Simulation summary

According to HSE06 hybrid DFT, Ta2WAl (Fm-3m) has a lowest zone-center optical phonon frequency (negative if imaginary) of 98.04 cm-1. At the PET-OMAD-S (machine-learned potential) level, Rb2NaCaF6 (Fm-3m) (at 3 gigapascals) shows a lowest zone-center optical phonon frequency (negative if imaginary) of -89.97 cm-1. According to PET-OMat-S (machine-learned potential), LaGeN2F (Cmcm) (uniaxially strained by -2.4% along [100]) has a lowest zone-center optical phonon frequency (negative if imaginary) of 64.18 cm-1. According to PET-MAD-S 1.6 (machine-learned potential), Cs2PoI6 (I4/m) (under biaxial strain of +4.5% in the (001) plane) has a cell volume per atom of 49 Å³/atom. As measured, unstrained Cs2PoI6 (Fm-3m) has a volume of 45.52 Å³/atom (diffraction). According to DFT (PBEsol), Na2TiCrS4 (P2/m) (remark: doubtful) has a net spin moment of 0.3 μB/atom. According to DFT (PBEsol), zircon LuVO4 (uniaxially strained by +2.4% along [001]) (remark: without LO-TO splitting) has an ω_max(Γ) of 900 cm-1. Experiment gives unstrained LuVO4 (I41/amd) a highest zone-centre phonon of 900 cm⁻¹ (single crystal, polarized micro-Raman spectroscopy). According to optB88-vdW, orthorhombic Ta3N5 has a cell volume per atom of 13 Å³/atom. When Ta3N5 (Cmcm) is measured, the volume is 12.82 Å³/atom (diffraction). According to DFT (PBEsol), ScAgMo2O8 (I-4m2) (at 7.5 gigapascals) has a cell volume per atom of 13 Å³/atom. At the r2SCAN meta-GGA level, AlTaO4 (F-43m) shows a calculated E_gap of 5.5 eV. According to rev-vdW-DF2, Pb2Sn2HgTe5 (Cm) has a formation energy of -0.4 eV atom⁻¹. According to DFT (PBEsol), MgLaNi2As2 (P-3m1) has a lowest zone-center optical phonon frequency (negative if imaginary) of 102.3 cm-1, an ab-plane electron-phonon resistivity at 300 K of 38.41 μΩ-cm, a ρ_ph(300 K) along c of 30.88 μΩ-cm, an electron-phonon coupling parameter of 0.381 and an average distance an electron travels between collisions at 300 K of 5.024 nm. According to PET-OMAD-S (machine-learned potential), Ga2AlP2As (Imm2) (under biaxial strain of +3% in the (010) plane) has an energy difference ΔE with respect to the unstrained lattice of 17.78 meV atom⁻¹ and an average of the two in-plane principal stresses (tension taken as positive) of 4.380 GPa. According to r2SCAN meta-GGA, monoclinic Cu2GeS3 (Cc) (under biaxial strain of +1.5% in the (001) plane) has a lowest zone-center optical phonon frequency (negative if imaginary) of 65.68 cm-1. According to r²SCAN+SOC, V5Zn (Cmmm) has a mean density of states in a window of roughly ±0.2 eV centred on E_F of 1.011 states/eV per atom. At the DFT (PBEsol) level, HfZrC2 (P4/mmm) (remark: without LO-TO splitting) shows an ω_max(Γ) of 564 cm-1. According to HISS, SrZnGa2Sn (Imm2) has a mean density of states in a window of roughly ±0.2 eV centred on E_F of 0.145 states/eV per atom. According to r²SCAN+SOC, RbK3N4F2 (Cm) has a mean density of states in a window of roughly ±0.2 eV centred on E_F of 0.470 states/eV per atom. At the r2SCAN meta-GGA level, monoclinic BaBiO3 (C2/m) (under biaxial strain of +1% in the (001) plane) shows an energy difference ΔE with respect to the unstrained lattice of 1.924 meV atom⁻¹ and an average of the two in-plane principal stresses (tension taken as positive) of 1.815 GPa. At the HSE06 hybrid DFT level, CsAu (Fm-3m) shows a calculated E_gap of 2.7 eV. Experimentally, CsAu (Pm-3m) has a band gap of 2.5 eV. According to PET-MAD-S 1.6 (machine-learned potential), Sc2SbS (P-6m2) (remark: without LO-TO splitting) has an ω_max(Γ) of 283 cm-1. At the DFT (PBEsol) level, BaCaMo4O8 (Amm2) shows a bulk modulus B of 203 GPa. At the BEEF-vdW level, CuRhPt4Al6 (I4/mmm) shows a cell volume per atom of 15 Å³/atom. According to r2SCAN meta-GGA, GaAl3As4 (P-4m2) has a lowest zone-center optical phonon frequency (negative if imaginary) of 78.53 cm-1, an orientation-averaged phonon thermal conductivity at 300 K of 47.46 W m⁻¹ K⁻¹, a lattice thermal conductivity perpendicular to the c axis at 300 K of 50.83 W m⁻¹ K⁻¹, a κ_L along the c axis at 300 K of 40.72 W m⁻¹ K⁻¹ and a lattice thermal conductivity (κ_xx + κ_yy + κ_zz)/3 at 300 K with one isotope per element of 47.97 W m⁻¹ K⁻¹. According to SCAN, NiSnSb (F-43m) has a formation energy of -0.1 eV atom⁻¹.